DFT results

- triclinic SnGeS3Se in P1, -1.5% biaxial strain in the (001) plane: r2SCAN electron effective mass 0.37 m_e
- monoclinic Ga3As2Sb in Cm, -1.6% uniaxial strain along [001]: PBE energy relative to the unstrained cell 1.935 meV/atom, uniaxial stress, positive in tension -1.425 GPa
- FeSi-type osmium monosilicide, -2% biaxial strain in the (111) plane: r2SCAN volume 13.1 Å³/atom [experimental value: unstrained OsSi (P213): volume = 13.22 Å³/atom (diffraction)]
- zinc-blende indium arsenide in F-43m, at 4 GPa: PBEsol0 theoretical band gap 0.92 eV [experimental value: InAs (sphalerite, F-43m) at ambient pressure: band gap = 0.36 eV (at Γ)]
- monoclinic GeSi4 in Cm, -0.5% biaxial strain in the (100) plane: PBE0@PBE theoretical smallest direct gap 2.130 eV
- orthorhombic W3Nb3PtAg in Pmmm: PBEsol lowest optical phonon at the zone centre (negative if imaginary) 35.74 cm⁻¹
- monoclinic CaZrMn4Si4 in C2/m: r2SCAN magnetic moment 0.86 μB/atom
- BiRuFe2O6 in R3: PBEsol density of states within about 0.2 eV of the Fermi level 0.537 states/eV per atom, spin polarisation near the Fermi level -80.95 %, largest spin moment on one atom 3.552 μB
- cubic Ag2O in Pn-3m: PBE+D3(BJ) theoretical band gap 0.00 eV [experimental value: band gap = 1.2 eV]
- tetragonal Cd2HgS3 in I-4m2: HSE06@PBE (remark: doubtful: the k-mesh, or the interpolation on it, may be too coarse) theoretical band gap 1.37 eV
- rhombohedral SnSi6C7 in R3m, +2% biaxial strain in the (0001) plane: PET-OMat-S (machine-learned potential) volume 11.7 Å³/atom
- tetragonal Ag2TaNbO6 in P4/m: PBEsol volume 12.0 Å³/atom
- hexagonal silicon carbide in P6_3/mmc, at 2 GPa: r2SCAN+rVV10 (remark: without LO-TO splitting) highest zone-center phonon 1037 cm-1 [experimental value: SiC (3-layer polytype, F-43m) at ambient pressure: highest zone-centre phonon = 795 cm⁻¹ (Raman)]
- Al4TeSe2S in P3m1: rSCAN theoretical smallest direct gap 1.828 eV
- PbMgSe2 in R3m: LDA hole mass (harmonic mean over directions) 0.774 m_e
- orthorhombic Ni3Cu3Sn2 in Pmm2, +0.5% uniaxial strain along [001]: PBEsol lattice constant a 4.267 Å, lattice constant b 5.331 Å, lattice constant c 4.591 Å, density 9.607 g/cm³, mean distance to the nearest neighbour 2.569 Å, shortest distance from Ni to its first shell of neighbours 2.535 Å